With MACE-MPA-0 (machine-learned potential), we obtain for Au₂Cu₂In₃Sn [P3m1] a V/N of 21.3 Å3/atom. Calculations on BaSrNb₂O₆ [P4/mmm] with DFT (PBEsol) yield a V/N of 13.3 Å3/atom. With PET-OMAD-S (machine-learned potential), we obtain for KYS₂ [R3̄m] a V/N of 25.0 Å3/atom. As measured, it has a volume of 25.54 Å³/atom (293 K, diffraction). Calculations on TiNbRh₅Cu₂Al₅ [P4mm] with DFT (PBEsol) yield a V/N of 13.5 Å3/atom. Calculations on Sr₄AlGa₃Ge₄ [P6̄m2] with SevenNet-l3i5 (machine-learned potential) yield a V/N of 25.6 Å3/atom. Calculations on TaW₂ZrSe₆S₂ [Pm] with PBE+D3(BJ) yield a V/N of 20.6 Å3/atom. Calculations on Nb₂WVO₈ [Cmm2] with PET-OMat-S (machine-learned potential) (remark: not the ground state; doubtful: it relaxed to a cell whose proportions differ from the given one's by over 8%) yield a V/N of 12.2 Å3/atom. With DFT (PBEsol), we obtain for Co₆PdPtSi₈ [R3] a V/N of 11.4 Å3/atom. With PBE+D3(BJ), we obtain for Sn2SSe3 [C2/m] a V/N of 24.9 Å3/atom. Calculations on Mg₂ZnHgSTe₃ [Pmm2] with DFT (PBEsol) yield a V/N of 29.3 Å3/atom. With rigid-ion Morse (force field), we obtain for Mg₃ZnSiGeO₈ [P3m1] a V/N of 11.0 Å3/atom. With DFT (PBEsol), we obtain for BAl₃N₄ [P4̄3m] a V/N of 9.2 Å3/atom.